Calculated properties

Crystal  Space group  Case  Theory  Remark  Result  observed
Si  -  -  DFT-LDA  -  direction-averaged optical dielectric constant 13.41; direction-averaged n(0) 3.662; signed birefringence (nε − nω) 0.000  electronic permittivity 12, refractive index 3.48 (at 1550 nm)
B2 CsCl  -  -  DFT (PBE)  -  direction-averaged optical dielectric constant 2.740  electronic permittivity 2.62 (square of refractive index)
LiNbO3-type TaLiO₃  -  -  DFT (PBEsol)  -  direction-averaged optical dielectric constant 5.101; direction-averaged n(0) 2.258; signed birefringence (nε − nω) 0.024  electronic permittivity 4.527 (single crystal, along c, 300 K, polarized infrared reflectivity), refractive index 2.176 (trigonal, at 633 nm), size of the birefringence 0.006 (single crystal, at 589 nm)
wurtzite AlSb  P63mc  -2.4% biaxial strain in the (0001) plane  DFT (PBE)  doubtful  direction-averaged optical dielectric constant 11.57; direction-averaged n(0) 3.402  unstrained AlSb (F-43m): refractive index 3.4 (approximate); unstrained AlSb (cubic, F-43m): electronic permittivity 9.88
trigonal Zn₃MgO₄  No. 156  -  DFT (PBE)  doubtful  direction-averaged optical dielectric constant 4.389; direction-averaged n(0) 2.095  -
ZnTe  -  +1.6% biaxial strain in the (001) plane  DFT (PBEsol)  doubtful  direction-averaged optical dielectric constant 9.200; direction-averaged n(0) 3.033  unstrained ZnTe (F-43m): electronic permittivity 7.28; unstrained ZnTe (cubic, F-43m): refractive index 2.99 (at 633 nm)
orthorhombic Zn₄S₂SeTe  No. 25  -1% biaxial strain in the (010) plane  DFT (PBEsol)  doubtful  direction-averaged optical dielectric constant 7.340; direction-averaged n(0) 2.709  -
InAlN2  P-4m2  -  DFT (PBEsol)  doubtful  direction-averaged optical dielectric constant 6.400; direction-averaged n(0) 2.530  -
ScInN2  R-3m  -  DFT (PBEsol)  -  direction-averaged optical dielectric constant 8.927; lowest Γ-point phonon frequency excluding acoustic modes (imaginary reported as negative) 130.1 cm-1  -
rock-salt NaBr  No. 225  at 8 GPa  DFT (PBE)  -  direction-averaged optical dielectric constant 3.112; direction-averaged n(0) 1.764; signed birefringence (nε − nω) 0.000  NaBr (Fm-3m) at ambient pressure: refractive index 1.64 (single crystal, at 589.3 nm); NaBr (NaCl structure, Fm-3m) at ambient pressure: electronic permittivity 2.6 (290 K)
cubic KF  No. 225  +0.5% uniaxial strain along [111]  DFT (PBEsol)  -  direction-averaged optical dielectric constant 2.018; direction-averaged n(0) 1.421; signed birefringence (nε − nω) 0.000  unstrained KF (Fm-3m): refractive index 1.362 (at 589 nm); unstrained KF (rock-salt, Fm-3m): electronic permittivity 1.8
rock-salt CsBr  -  -  DFT (PBEsol)  -  direction-averaged optical dielectric constant 2.650; direction-averaged n(0) 1.628; signed birefringence (nε − nω) 0.000  CsBr (Pm-3m): electronic permittivity 2.78; CsBr (cubic, Pm-3m): refractive index 1.6974 (single crystal, at 589 nm, 298 K)
GaAlP2  P3m1  at 1 GPa  PBEsol+D3(BJ)  -  direction-averaged optical dielectric constant 9.420  -
cubic RbH  No. 225  on the lattice of KH  DFT (PBE)  -  direction-averaged optical dielectric constant 2.979; direction-averaged n(0) 1.726; signed birefringence (nε − nω) 0.000  -
rhombohedral InAlY₂N₄  No. 160  -  DFT (PBEsol)  doubtful  direction-averaged optical dielectric constant 9.260; direction-averaged n(0) 3.043  -
Na3AuO  Pm-3m  -  DFT (PBEsol)  doubtful  direction-averaged optical dielectric constant 6.458; direction-averaged n(0) 2.541  -
rhombohedral CdMgTe₂  No. 160  -  DFT (PBE)  doubtful  direction-averaged optical dielectric constant 6.934  -
tetragonal AlInP₂  No. 115  -  DFT (PBE)  -  direction-averaged optical dielectric constant 9.296  -
O3-NaCoO2  R-3m  at 15 GPa  DFT (PBE)  doubtful  direction-averaged optical dielectric constant 7.466; direction-averaged n(0) 2.732  -
defect chalcopyrite CdGa2Se4  I-4  -  r2SCAN meta-GGA  -  direction-averaged optical dielectric constant 6.635; direction-averaged n(0) 2.576  electronic permittivity 6.7 (in the basal plane)
orthorhombic PbCsBr₃  -  -  DFT (PBEsol)  doubtful  direction-averaged optical dielectric constant 4.085; direction-averaged n(0) 2.021  -
rhombohedral Cu₃TeS₃Cl  No. 160  -2.4% biaxial strain in the (10-10) plane, other dimensions held  DFT (PBE)  doubtful  direction-averaged optical dielectric constant 10.26; direction-averaged n(0) 3.203  -
zinc-blende AgI  -  -  DFT (PBE)  -  direction-averaged optical dielectric constant 5.115; direction-averaged n(0) 2.262; signed birefringence (nε − nω) 0.000  electronic permittivity 4.72 (zinc blende), refractive index 2.22 (sphalerite, at 589 nm); AgI (iodyrite, P63mc): size of the birefringence 0.01 (single crystal, at 589 nm)
monoclinic Se₂S  No. 5  -  PBE+D3(BJ)  doubtful  direction-averaged optical dielectric constant 13.10; direction-averaged n(0) 3.619  -